First-principles data

| Crystal | Symmetry | Case | Functional | Remark | Result | expt. |
|---|---|---|---|---|---|---|
| ordered PbMg$_{0.5}$Zn$_{0.5}$Se$_{2}$ | Pmmm | - | HSE | - | N(E) within ~0.2 eV of E$_{F}$ 0.084 states/eV per atom | - |
| Ti3Sn | Pm-3m | +3.38% shear strain between [110] and [001] | GGA-PBEsol | - | N(E) within ~0.2 eV of E$_{F}$ 1.471 states/eV per atom; ΔE vs. the undeformed cell 5.783 meV/atom; shear stress τ 3.120 GPa | - |
| ScHfAs | P4/nmm | on the lattice of ScHfSb | WC | - | N(E) within ~0.2 eV of E$_{F}$ 0.896 states/eV per atom | - |
| ZrNbSi$_{2}$Bi$_{2}$ | P4mm | uniaxial [001] strain of +2.4% | vdW-DF-cx | - | N(E) within ~0.2 eV of E$_{F}$ 0.309 states/eV per atom | - |
| TaMo3 | Immm | +2% uniaxial strain along [001] | r²SCAN | - | N(E) within ~0.2 eV of E$_{F}$ 0.450 states/eV per atom; ⟨v$_{F}$⟩ 7.615 10⁵ m/s; ΔE vs. the undeformed cell 5.434 meV/atom; applied uniaxial stress (σ > 0 for tension) 5.253 GPa | - |
| RuNi$_{3}$Al$_{4}$ | P4/mmm | - | rev-vdW-DF2 | - | N(E) within ~0.2 eV of E$_{F}$ 0.374 states/eV per atom | - |
| Pd6SbTe2 | I4mm | +0.5% biaxial strain in the (001) plane | r²SCAN | - | N(E) within ~0.2 eV of E$_{F}$ 0.473 states/eV per atom; ΔE vs. the undeformed cell 0.185 meV/atom; average in-plane stress (tensile positive) 0.457 GPa | - |
| HfTi$_{2}$Te$_{6}$ | P$\bar{3}$1m | (0001)-plane biaxial strain: -1.2% | r²SCAN+D3(BJ) | doubtful: the average over energy may be far from the value at the Fermi level itself, and can even change the other way | N(E) within ~0.2 eV of E$_{F}$ 0.393 states/eV per atom | - |
| Hf3Zr3CoBi2 | P-62m | +1% biaxial strain in the (0001) plane, other dimensions held | GGA-PBEsol | - | N(E) within ~0.2 eV of E$_{F}$ 0.730 states/eV per atom; ΔE vs. the undeformed cell 3.532 meV/atom; average in-plane stress (tensile positive) 2.761 GPa | - |
| ZrNbTa2Ge2 | P4mm | - | HSE | - | N(E) within ~0.2 eV of E$_{F}$ 0.314 states/eV per atom | - |
| body-centered cubic Mo | - | - | r²SCAN | - | N(E) within ~0.2 eV of E$_{F}$ 0.570 states/eV per atom; ⟨v$_{F}$⟩ 8.379 10⁵ m/s | - |
| WCoCu | I4mm | - | AM05 | - | N(E) within ~0.2 eV of E$_{F}$ 0.682 states/eV per atom; ⟨v$_{F}$⟩ 1.807 10⁵ m/s | - |
| Mg2Pd5P2 | P4/mmm | - | DFT-LDA | - | N(E) within ~0.2 eV of E$_{F}$ 0.219 states/eV per atom | - |
| Fe$_{4}$CoSn$_{4}$ | I4/m | - | GGA-PBEsol | - | N(E) within ~0.2 eV of E$_{F}$ 0.881 states/eV per atom; spin polarisation near the Fermi level -36.95 %; maximum atom-resolved spin moment 2.052 μB | - |
| FeAl | Pm-3m | - | rev-vdW-DF2 | - | N(E) within ~0.2 eV of E$_{F}$ 1.140 states/eV per atom; ⟨v$_{F}$⟩ 3.109 10⁵ m/s; spin polarisation near the Fermi level -69.44 %; maximum atom-resolved spin moment 0.654 μB | ordered moment 0 μB (for Fe) |
| Al$_{4}$GaN$_{4}$As | I$\bar{4}$m2 | +3% strain along [001], no Poisson relaxation | r²SCAN+rVV10 | - | N(E) within ~0.2 eV of E$_{F}$ 0.108 states/eV per atom; ΔE vs. the undeformed cell 7.689 meV/atom; applied uniaxial stress (σ > 0 for tension) 6.613 GPa | - |
| CrB-type YCo | - | - | r²SCAN | - | N(E) within ~0.2 eV of E$_{F}$ 0.964 states/eV per atom; ⟨v$_{F}$⟩ 1.821 10⁵ m/s | - |
| NbNi$_{2}$Ag$_{3}$Al$_{2}$ | P3m1 | - | r²SCAN | - | N(E) within ~0.2 eV of E$_{F}$ 0.483 states/eV per atom | - |
| PdAg | Pmmn | - | HSE | - | N(E) within ~0.2 eV of E$_{F}$ 0.246 states/eV per atom; ⟨v$_{F}$⟩ 8.896 10⁵ m/s; Hill shear modulus 44.65 GPa; Hill Young's modulus E$_{H}$ 119.6 GPa; isotropic Poisson ratio (VRH) 0.339; longitudinal wave velocity of the polycrystalline aggregate 4.087 km s⁻¹ | - |
| Zr$_{2}$IrNi$_{3}$Si$_{4}$ | P$\bar{4}$m2 | (001)-plane biaxial strain: -0.5% | r²SCAN | - | N(E) within ~0.2 eV of E$_{F}$ 0.359 states/eV per atom | - |
| KNi$_{2}$S$_{2}$ | I4/mmm | - | MS-PBEl | - | N(E) within ~0.2 eV of E$_{F}$ 1.127 states/eV per atom | - |
| ordered Hf$_{0.5}$Zr$_{0.5}$Ni$_{2}$ | F$\bar{4}$3m | - | HSE12s+SOC | - | N(E) within ~0.2 eV of E$_{F}$ 0.433 states/eV per atom | - |
| Ti$_{2}$ZnN MAX phase | - | (0001)-plane biaxial strain: +1% | r²SCAN | - | N(E) within ~0.2 eV of E$_{F}$ 0.453 states/eV per atom; ΔE vs. the undeformed cell 2.504 meV/atom; average in-plane stress (tensile positive) 3.414 GPa | - |
| Ti$_{2}$Ag | I4/mmm | uniaxial [100] strain of -0.75% | HSE | - | N(E) within ~0.2 eV of E$_{F}$ 0.390 states/eV per atom; ⟨v$_{F}$⟩ 5.169 10⁵ m/s | - |
| NbWMoSe6 | Cm | -3% biaxial strain in the (010) plane | HSE12 | - | N(E) within ~0.2 eV of E$_{F}$ 0.287 states/eV per atom | - |
| Y6PdIn2 | P-62m | +3.6% shear strain between [1-100] and [11-20] | r²SCAN | - | N(E) within ~0.2 eV of E$_{F}$ 1.375 states/eV per atom; ΔE vs. the undeformed cell 2.681 meV/atom; shear stress τ 0.864 GPa | - |
| Sn6GeSi3 | R3m | +3% biaxial strain in the (0001) plane | r²SCAN | doubtful: the k-mesh, or the interpolation on it, may be too coarse | N(E) within ~0.2 eV of E$_{F}$ 0.076 states/eV per atom | - |
| LaNiO3 | P4/mbm | - | LDA+U | - | N(E) within ~0.2 eV of E$_{F}$ 0.144 states/eV per atom; spin polarisation near the Fermi level 100 %; maximum atom-resolved spin moment 1.159 μB | - |
| Ir$_{7}$Zn | Fm$\bar{3}$m | - | vdW-DF-cx | doubtful | N(E) within ~0.2 eV of E$_{F}$ 0.751 states/eV per atom | - |
| TiZn2Al5 | C2/m | - | HSEsol | - | N(E) within ~0.2 eV of E$_{F}$ 0.241 states/eV per atom | - |
| In$_{3}$Se$_{4}$ | R$\bar{3}$m | - | r²SCAN-L | - | N(E) within ~0.2 eV of E$_{F}$ 0.164 states/eV per atom | - |
| SrRu$_{2}$Ga$_{5}$ | Immm | strained +4.5% in shear between [010] and [100] | HSE | - | N(E) within ~0.2 eV of E$_{F}$ 0.412 states/eV per atom; ΔE vs. the undeformed cell 5.609 meV/atom; shear stress τ 2.106 GPa | - |